{"compound": "orthorhombic Na₂LiInP₂", "space_group": "Ibam", "method": "r2SCAN+rVV10", "average volume per atom [Å^3/atom]": 21}
{"compound": "beta-bismuth monoiodide", "method": "hybrid DFT (HSE06)", "computed minimum direct band gap [eV]": 1.19, "expt.": "band gap = 0.14 eV (ARPES on cleaved)"}
{"compound": "rhombohedral NaSnCl₃ (sodium tin trichloride)", "space_group": "R3c", "method": "r2SCAN+rVV10", "lowest optical phonon frequency ω_opt(Γ) [1/cm]": 48, "highest Γ-point phonon frequency including LO–TO splitting [1/cm]": 260, "average frequency of the IR-active modes [1/cm]": 102}
{"compound": "rhombohedral BaCaTe₂", "space_group": "R3̄m", "method": "r2SCAN+rVV10", "average volume per atom [Å^3/atom]": 37}
{"compound": "cubic perovskite PTO", "method": "r2SCAN+rVV10", "effective hole mass mh* along the direction of largest mass [m_e]": 0.48, "splitting between the top two valence bands at the VBM [eV]": 1.15, "minimum energy separation to the next conduction band for states near the CBM [eV]": 0.00, "minimum VB1–VB2 splitting over states near the VBM [eV]": 1.05}
{"compound": "monoclinic Al₂BP₃O₁₂", "space_group": "C2", "method": "DFT (r2SCAN)", "static dielectric constant κ": 4}
{"compound": "tetragonal Li₃BeAsS", "space_group": "P4/nmm", "method": "DFT (r2SCAN)", "enthalpy of formation [eV/atom]": -1.0}
{"compound": "tetragonal AgHg₂InTe₄", "space_group": "I4̄2m", "method": "r2SCAN+rVV10", "total magnetic moment per atom [μB/atom]": 0.0}
{"compound": "hexagonal PtSe₂ (platinum diselenide)", "space_group": "P6₃mc", "method": "r2SCAN+rVV10", "average volume per atom [Å^3/atom]": 22, "expt.": "PtSe2 (P-3m1): volume = 20.18 Å³/atom (diffraction)"}
{"compound": "rhombohedral Na₃TmHg₂Pb₂", "space_group": "R3m", "method": "DFT (r2SCAN)", "average volume per atom [Å^3/atom]": 25}
{"compound": "Ba3Pb5S8", "space_group": "R3m", "method": "r2SCAN+rVV10", "total magnetic moment per atom [μB/atom]": 0.0}
{"compound": "In2AsSeI", "space_group": "Pmn21", "method": "r2SCAN+rVV10", "remark": "or more", "effective hole mass mh* along the direction of largest mass [m_e]": 50}